DFT results

amorphous HfO2 (6.7 F nm⁻²), etch step *HfF5 + HCl(g) → *HfF5-Cl + H (on 1 O) (HCl splitting its H-Cl bond), at a site where one Hf atom starts bonded to F at 1.89, F at 2.06, F at 2.09, F at 2.15, F at 2.16, O at 1.96 Å, 1.19 nm² cell by r2SCAN+rVV10 (remark: one patch of a glass that a learned potential made; one site of one small amorphous model; the surface is metastable, as it has a lower form) → Bader atomic charge of the reacting hafnium atom in the transition-state structure 2.83 e, Bader atomic charge of the reacting oxygen atom in the transition-state structure -1.35 e, Bader atomic charge of the reacting chlorine atom in the transition-state structure -0.51 e, Bader atomic charge of the reacting hydrogen atom in the transition-state structure 0.47 e
gas-phase DEA channel TiH3(SH) + e⁻ → TiH3 + SH⁻ by CCSD(T)//ωB97X-D3(BJ) (remark: not checked against measurements) → thermodynamic threshold (T = 0 K) 1.12 eV
gas-phase dissociative ionization e⁻ + tmeda → CH3NCH2CH2N(CH3)2⁺ (rearranged) + CH3 + 2 e⁻, parent molecule: tetramethylethylenediamine by B2GP-PLYP-D3(BJ)//ωB97X-D3(BJ) (remark: this method's mean absolute error is over its lab check's limit) → thermodynamic threshold (T = 0 K) 7.97 eV
loss of PH3 from gas-phase AlCl2(PH3)⁺ to form AlCl2⁺ by ωB97M-V//ωB97X-D3(BJ) (remark: not checked against measurements) → ΔE_diss(0 K) 2.01 eV
orthorhombic perovskite strontium hafnate (Pnma, no. 62) by DD-PBE0 on r2SCAN+rVV10 geometries → calculated bandgap energy 6.39 eV; vs experiment: SrHfO3 (Pnma): band gap 6.1 eV (film, spectroscopic ellipsometry)
H_i in amorphous InGaZnO4 with a low mass density of 4.75 g/cm³, 168-atom sample no. 3 by HISS + transition-state theory with r2SCAN prefactors (remark: a learned potential made the glass; the activation energy is too high, to judge by measurements) → log D (base 10, D in cm²/s) at 100 °C with EF pinned at the CBM and trapping in the -1 charge state -25.6, log D (base 10, D in cm²/s) at 200 °C with EF pinned at the CBM and trapping in the -1 charge state -20.6, log D (base 10, D in cm²/s) at 300 °C with EF pinned at the CBM and trapping in the -1 charge state -17.3, log D (base 10, D in cm²/s) at 400 °C with EF pinned at the CBM and trapping in the -1 charge state -15.0
Ir(CO)3* + AlH3Cl* → IrH(CO)3* + AlH2Cl* on IrAl(110) (Al/Ir termination) by r2SCAN+rVV10//rev-vdW-DF2 (remark: this method puts whole depositions too far uphill; a bond is so stretched that an adsorbate may be little more than its pieces) → reaction energy with each species adsorbed separately -0.15 eV
pre-reaction complex of the gas-phase protolysis MoCl5 + HCOOH → Mo(HCOO)Cl4 + HCl, doublet by r2SCAN-D4//ωB97X-D3(BJ) (remark: not checked against measurements) → ΔH(298 K) relative to separated reactants -74.7 kJ/mol